Simulation summary

cubic Mn$_{3}$Ga (Fm$\bar{3}$m) was studied in PET-OMat-S (machine-learned potential) (remark: not the ground state), where its volume equals 12.1 Å³ per atom. Within rev-vdW-DF2, NbSeTe (P63mc) is found to have a volume of 25.3 Å³ per atom. Ni2AuSn (Fm-3m) was studied in SevenNet-0 (machine-learned potential), where its volume equals 14.9 Å³ per atom. NiTeSe (P3m1) was studied in LDA, where its volume equals 19.2 Å³ per atom. Within MACE-MPA-0 (machine-learned potential), PdCd2Al (Pm) is found to have a volume of 19.3 Å³ per atom. Within PET-OMat-S (machine-learned potential), monoclinic copper germanium sulphide is found to have a volume of 18.8 Å³ per atom. Bh CoPt (P-6m2) was studied in PBEsol, where its volume equals 13.1 Å³ per atom. When CoPt (P4/mmm) is measured, the volume is 13.34 Å³/atom (diffraction). zinc metagermanate (C2/c) was studied in MACE-MPA-0 (machine-learned potential), where its volume equals 12.5 Å³ per atom. Within PBEsol, M'-yttrium orthotantalate (P2/c) is found to have a volume of 12.1 Å³ per atom. In experiments on it, the volume is 12.22 Å³/atom (diffraction). SnSi$_{2}$Ge$_{3}$ (P3m1) was studied in PBEsol, where its volume equals 23.7 Å³ per atom. K$_{2}$AlBZrO$_{6}$ (R3m) was studied in PBE, where its volume equals 14.6 Å³ per atom. anatase (titanium(IV) oxide) was studied in MACE-MPA-0 (machine-learned potential), where its volume equals 11.8 Å³ per atom. Experiment gives TiO2 (I41/amd) a volume of 11.36 Å³/atom (diffraction).